Crystal, Symmetry, lab value, Theory, Remark, Calculated smallest direct gap [eV]
NdScO3, Pnma, "NdScO3 (Pnma): band gap = 5.52 eV (film, ellipsometry)", r2SCANh, 4f levels left out, 5.88